Computed values

formula  symmetry  case  observed  method  result
zinc-blende Si$_{0.5}$Ge$_{0.5}$  #216  at 3 GPa  -  GLLB-SC  calculated direct gap E$_g$,dir 2.601 eV
MgCdSnS$_3$  #156  +1% biaxial strain in the (11-20) plane, other dimensions held  -  r2SCAN meta-GGA  calculated direct gap E$_g$,dir 1.572 eV
AgBC$_4$P$_2$N$_2$  #35  -  -  AM05  calculated direct gap E$_g$,dir 3.179 eV
B2Cl3I3  P-6  at 1.5 GPa  -  DD-PBE0  calculated direct gap E$_g$,dir 4.695 eV
Pb$_2$MgSn$_2$S$_5$  #166  on the lattice of Pb2CdSn2S5  -  HISS  calculated direct gap E$_g$,dir 0.806 eV
zinc-blende indium(III) phosphide  -  -1.5% biaxial strain in the (110) plane  unstrained InP (F-43m): band gap = 1.3 eV (300 K)  DFT (PBEsol)  calculated direct gap E$_g$,dir 0.586 eV
GeSi$_5$  #44  +2% uniaxial strain along [001]  -  sX-LDA  calculated direct gap E$_g$,dir 1.351 eV
NaInSnF6  P312  +1% biaxial strain in the (0001) plane  -  DFT-LDA  calculated direct gap E$_g$,dir 3.455 eV
cadmium aluminum sulfide  #166  -  CdAl2S4 (tetragonal, I-4): band gap = 4.2 eV (approximate)  GW (G0W0 from r2SCAN)  calculated direct gap E$_g$,dir 3.038 eV
In5GaAs6  C222  -  -  PBE0  calculated direct gap E$_g$,dir 1.000 eV
NaSbSe2  R-3m  +0.75% biaxial strain in the (11-20) plane  unstrained NaSbSe2 (Fm-3m): band gap = 1.3 eV (298 K, approximate)  GLLB-SC  calculated direct gap E$_g$,dir 1.703 eV
GaB$_2$N$_2$P  #119  -  -  DFT (PBEsol)  calculated direct gap E$_g$,dir 0.802 eV
CaHgCl$_2$  #166  -  -  r2SCANh  calculated direct gap E$_g$,dir 4.189 eV
sulfuric anhydride  #14  +2.25% biaxial strain in the (001) plane, other dimensions held  -  HSE06+D3(BJ)  calculated direct gap E$_g$,dir 7.757 eV; strain energy 1.949 meV/atom; half-trace of the in-plane stress tensor (compression negative) 1.002 GPa
Li3VO4  C2/m  on the lattice of Li3TaO4  unstrained Li3VO4 (Pmn21): optical gap = 3.87 eV (single crystal, UV-visible transmission edge)  HISS  calculated direct gap E$_g$,dir 3.526 eV
magnesium germanium nitride  #160  +0.5% uniaxial strain along [0001]  MgGeN2 (Pna21): band gap = 4.28 eV (film, optical transmittance)  r2SCAN50  calculated direct gap E$_g$,dir 4.669 eV; strain energy 0.284 meV/atom; uniaxial tensile stress (negative in compression) 1.697 GPa
BiSb3P4Se4  P1  on the lattice of BiSb3P4S4  -  TASK  calculated direct gap E$_g$,dir 1.304 eV
AlBP2  R3m  at 4.5 GPa  -  N12-SX  calculated direct gap E$_g$,dir 2.647 eV
ordered PbSe$_{0.5}$Te$_{0.5}$  #166  +3% biaxial strain in the (0001) plane  unstrained PbSe0.5Te0.5 (alloy, Fm-3m): band gap = 0.3 eV (300 K, optical gap)  HSE06 hybrid DFT  calculated direct gap E$_g$,dir 1.008 eV; strain energy 11.73 meV/atom; half-trace of the in-plane stress tensor (compression negative) 1.912 GPa
Sn4GeTe5  I4  +3.38% shear strain between [100] and [001]  -  HSE06 hybrid DFT  calculated direct gap E$_g$,dir 0.436 eV; strain energy -1.792 meV/atom; stress in shear 0.069 GPa
AuMg$_2$AlTe$_4$  #121  at 1.5 GPa  -  HSE06 hybrid DFT  calculated direct gap E$_g$,dir 2.204 eV
Na$_2$MgZrS$_4$  #10  on the lattice of Na2MgZrSe4  -  HSE06 hybrid DFT  calculated direct gap E$_g$,dir 2.286 eV
CuZnScSe3  Cm  on the lattice of CuZnGaSe3  -  HSE06 hybrid DFT  calculated direct gap E$_g$,dir 2.251 eV
NaK2Cl3  I4/mmm  -  -  DD-r2SCANH  calculated direct gap E$_g$,dir 8.703 eV
Mg$_5$S$_3$SeTe  #44  +2.25% shear strain between [100] and [010]  -  r2SCAN+D3(BJ)+SOC  calculated direct gap E$_g$,dir 2.329 eV
ordered Ga$_{0.5}$Al$_{0.5}$N  #123  +1.5% uniaxial strain along [100]  -  r2SCAN meta-GGA  calculated direct gap E$_g$,dir 2.600 eV
YBi$_2$O$_4$Br  #123  -  -  r2SCAN meta-GGA  calculated direct gap E$_g$,dir 2.256 eV
SrCaNI  #160  on the lattice of SrCaNBr  -  HLE17  calculated direct gap E$_g$,dir 2.492 eV
Li$_3$LaP$_2$  #164  -  -  r2SCAN meta-GGA  calculated direct gap E$_g$,dir 1.187 eV
tin monocarbide  #136  +1% uniaxial strain along [001]  -  rev-vdW-DF2  calculated direct gap E$_g$,dir 0.818 eV
AgTlTe  P4/nmm  -  -  B1WC  calculated direct gap E$_g$,dir 1.658 eV
Ba2ZnO3  Pnma  on the lattice of Sr2ZnO3  -  r2SCAN+D3(BJ)-ATM  calculated direct gap E$_g$,dir 3.393 eV